With DFT-r2SCAN, we obtain for Pt2In3 [P-3m1, no. 164] ([0001] axis strained uniaxially by -1.5%) a cell volume per atom of 20 Å³ per atom.
With DFT-PBEsol, we obtain for Ba3Tl2O6 [I4/mmm, no. 139] a cell volume per atom of 18 Å³ per atom.
Calculations on GeSi2 [P-3m1] (-1.2% biaxial strain in the (0001) plane) with DFT-r2SCAN yield a cell volume per atom of 20 Å³ per atom.
Calculations on C15 ScNi2 with MACE-MPA-0 (machine-learned potential) yield a cell volume per atom of 14 Å³ per atom. In experiments on it, the volume is 13.84 Å³/atom (diffraction).
With DFT-r2SCAN, we obtain for BaAg2IrF8 [P2/m, no. 10] ((100) plane strained biaxially by +1.5%) a cell volume per atom of 16 Å³ per atom.
Calculations on NaZn4As3 [R-3m] (+1.6% uniaxial strain along [11-20]) with PET-OMat-S (machine-learned potential) yield a cell volume per atom of 21 Å³ per atom. In the lab, unstrained NaZn4As3 (R-3m) shows a volume of 20.61 Å³/atom (200 K, diffraction).
With rVV10, we obtain for C28H22O2S4 [P21/c, no. 14] (2 GPa) a cell volume per atom of 10 Å³ per atom. When C28H22O2S4 (P21/c) at ambient pressure is measured, the volume is 10.96 Å³/atom (173 K, diffraction).
With DFT-PBEsol, we obtain for HfPd8 [I4/mmm, no. 139] ([001] axis strained uniaxially by +3%) a cell volume per atom of 15 Å³ per atom.
Calculations on coronene (C24H12) with r2SCAN+rVV10 yield a cell volume per atom of 9 Å³ per atom. In the lab, C24H12 (P21/c) shows a volume of 9.85 Å³/atom (diffraction).
Calculations on Co2Pt4AuCu [P4mm] with PET-OMat-S (machine-learned potential) yield a cell volume per atom of 14 Å³ per atom.
Calculations on Pd4AuIn [C2/m, no. 12] with DFT-r2SCAN yield a cell volume per atom of 16 Å³ per atom.
With PET-OMat-S (machine-learned potential), we obtain for Sr2RhZn [P21/m] a cell volume per atom of 29 Å³ per atom.